Computed values

With SevenNet-0 (machine-learned potential), we obtain for CoNb3S6 [P6322] (+3% biaxial strain in the (0001) plane) a volume of 17.8 Å^3/atom.
Calculations on tetragonal Br2 Ge1 I1 Rb1 [P4/mmm, No. 123] with PET-OMAD-S (machine-learned potential) yield a volume of 34.5 Å^3/atom.
With DFT (PBE), we obtain for monoclinic C6 Nb1 Ta4 Ti1 [Cm, No. 8] (-1.5% uniaxial strain along [010]) a volume of 11.0 Å^3/atom.
Calculations on cubic O6 Pb1 Sr2 Zr1 [Fm-3m, No. 225] (at 5 GPa) with r2SCAN meta-GGA yield a volume of 14.2 Å^3/atom.
With WC, we obtain for CsCl-type YZn a volume of 21.7 Å^3/atom. Experimentally, YZn (Pm-3m) has a volume of 22.56 Å³/atom (diffraction).
Calculations on monoclinic Ge1 Si3 Ti2 V2 [Pm, No. 6] with PET-OMat-S (machine-learned potential) yield a volume of 14.4 Å^3/atom.
Calculations on Nd2CuO4-type La2PdO4 (at 2 GPa) with DFT (PBE) yield a volume of 14.9 Å^3/atom. As measured, La2PdO4 (I4/mmm) at ambient pressure has a volume of 14.82 Å³/atom (diffraction).
Calculations on hexagonal O3 Pb1 Re1 [P63mc, No. 186] with vdW-DF-C09 yield a volume of 14.7 Å^3/atom.